Calculated properties

orthorhombic AlTaO4 (#65) by r2SCAN => V/N 10.3 Å³ per atom; vs measured: AlTaO4 (C2/m): volume 11.73 Å³/atom (diffraction)
cubic Ra2RhH6 (#225), (331) surface plane by r2SCAN => surface energy per unit area 0.49 J m⁻²
rhombohedral Na3Nb3MoO12 (#148) by r2SCAN => elastic shear modulus 28 GPa, Young's modulus 73 GPa
LaYSe3 (Fddd) by r²SCAN+rVV10 => mass density 4.95 g cm⁻³, energy relative to competing phases 100 meV/atom, cohesive energy of the solid 5.52 eV atom⁻¹
orthorhombic NiTe3 (#58), (103) surface plane, non-spin-polarized by r²SCAN+rVV10 => electron work function 4.89 eV
orthorhombic Li3PtCu5Sn3 (#36) by r2SCAN => computed band gap 0.00 eV
monoclinic CsSc4S6 (#10) by r2SCAN => mass density 3.07 g cm⁻³, energy relative to competing phases 25 meV/atom, cohesive energy of the solid 5.26 eV atom⁻¹, Fermi-level density of states 0.30 per eV per atom
orthorhombic CuHg2InS4 (#31), (110) surface plane by r2SCAN => surface energy per unit area 0.23 J m⁻²
triclinic GdAl22O34 (#2) by r2SCAN => largest site-resolved magnetic moment 7.13 Bohr magnetons, spontaneous magnetization 0.00 T, energy gain of the FM state over the most stable alternative spin configuration -28 meV per magnetic atom
orthorhombic Pd13Tl3 (#25) by r2SCAN => formation energy from the elements -0.15 eV atom⁻¹
AlTcN2 (P-4m2), neutral Al vacancy by r2SCAN => change in net magnetic moment per vacancy 0.00 Bohr magnetons
tetragonal HfPd2Zn (#139) by r2SCAN => computed band gap 0.00 eV